Computed values

[PET-OMat-S+D3(BJ) (machine-learned potential)] C6H5ClN2 (P-1): mean atomic volume = 11 A^3/atom [experimental value: volume = 12.61 Å³/atom (123 K, diffraction)]
[r²SCAN] MgPb4S3Se2 (I4mm): calculated electronic band gap = 1.0 eV
[AM05] Al3Ir2Fe (P4/mmm): formation energy = -0.7 eV/atom
[r2SCAN+rVV10] PbGaIO6 (P312): hole effective mass mh* harmonically averaged over directions = 0.630 mₑ
[PBE0-1/3] Ba2ZrS2Te2 (I4/mmm): calculated electronic band gap = 1.7 eV
[GGA-PBEsol] BiAlTe (Pnma): hole effective mass mh* harmonically averaged over directions = 0.300 mₑ
[r²SCAN] CuThPO (P4/nmm): reflectance R at λ = 589 nm = 41.68 %, real refractive index (589 nm) = 4.256, optical extinction coefficient at a wavelength of 589 nm = 1.252, real refractive index (193 nm) = 2.490, optical extinction coefficient at a wavelength of 193 nm = 1.768
[GGA-PBEsol] Al2CoFe (P4/mmm): lattice constant a = 4.017 Å, c lattice constant = 2.817 Å, crystal density = 6.165 g/cm3, mean distance to the closest neighbouring atom = 2.453 Å